How well do first-principles methods describe C13H4F5N (P-1)?

Volume
- calculated, r2SCAN+rVV10: 10.4 Å³/atom
- expt.: 11.20 Å³/atom (296 K, diffraction)